PET-OMAD-S (machine-learned potential) predicts that YGaGe (space group P-62m) (remark: without LO-TO splitting) has a top optical phonon of 224 cm⁻¹. DFT (PBE) predicts that Mg3ZnS4 (space group Pm-3m) (-1.5% biaxial strain in the (001) plane) (remark: without LO-TO splitting) has a top optical phonon of 343 cm⁻¹. DFT (PBE) predicts that fluorite calcium difluoride (ε = +1.5% along [110], all other strain components zero) (remark: without LO-TO splitting) has a top optical phonon of 311 cm⁻¹. In the lab, unstrained CaF2 (fluorite, Fm-3m) shows a highest zone-centre phonon of 320 cm⁻¹ (Raman spectroscopy). MACE-MPA-0 (machine-learned potential) gives SbB5N6 (space group P3m1) (remark: without LO-TO splitting) a top optical phonon of 1180 cm⁻¹. SevenNet-0+D3(BJ) (machine-learned potential) gives GaSBr (space group Pmmn) (remark: without LO-TO splitting) a top optical phonon of 279 cm⁻¹. rigid-ion Morse (force field) gives Sc2SnSiO7 (space group Cm) (remark: doubtful: it relaxed to a cell whose proportions differ from the given one's by over 8%; without LO-TO splitting) a top optical phonon of 953 cm⁻¹. DFT (PBEsol) gives gadolinium oxyselenide (Gd2O2Se) (space group I4/mmm) (constrained to the Gd2O2Te lattice) (remark: without LO-TO splitting) a top optical phonon of 482 cm⁻¹. MACE-MPA-0 (machine-learned potential) gives CdInAlO4 (space group R3m) (-1% uniaxial strain along [0001]) (remark: without LO-TO splitting) a top optical phonon of 651 cm⁻¹. SevenNet-l3i5 (machine-learned potential) gives Ta2MoN3 (space group P-6m2) (remark: without LO-TO splitting) a top optical phonon of 631 cm⁻¹. DFT (PBE) gives lanthanum oxytelluride (La2O2Te) (space group I4/mmm) ((001) in-plane biaxial strain of -1%) (remark: without LO-TO splitting) a top optical phonon of 417 cm⁻¹. GFN1-xTB (tight binding) gives ordered Ga0.2Al0.8As (space group Imm2) (remark: without LO-TO splitting) a top optical phonon of 352 cm⁻¹. DFT (PBEsol) gives TiSiC2 (space group P3m1) (+3% biaxial strain in the (0001) plane) (remark: without LO-TO splitting) a top optical phonon of 780 cm⁻¹. MACE-MPA-0 (machine-learned potential) gives TaMo (space group Cmmm) (remark: without LO-TO splitting) a top optical phonon of 208 cm⁻¹. DFT (PBE) predicts that scandium(III) oxide (Sc2O3) (space group C2/m) (remark: without LO-TO splitting) has a top optical phonon of 673 cm⁻¹. When Sc2O3 (Ia-3) is measured, the highest zone-centre phonon is 669 cm⁻¹ (powder, Raman). MACE-MPA-0 (machine-learned potential) predicts that Be2MnCo (space group Fm-3m) (remark: without LO-TO splitting) has a top optical phonon of 489 cm⁻¹. MACE-MPA-0 (machine-learned potential) predicts that HfMo3N4 (space group C2/m) (remark: without LO-TO splitting) has a top optical phonon of 577 cm⁻¹.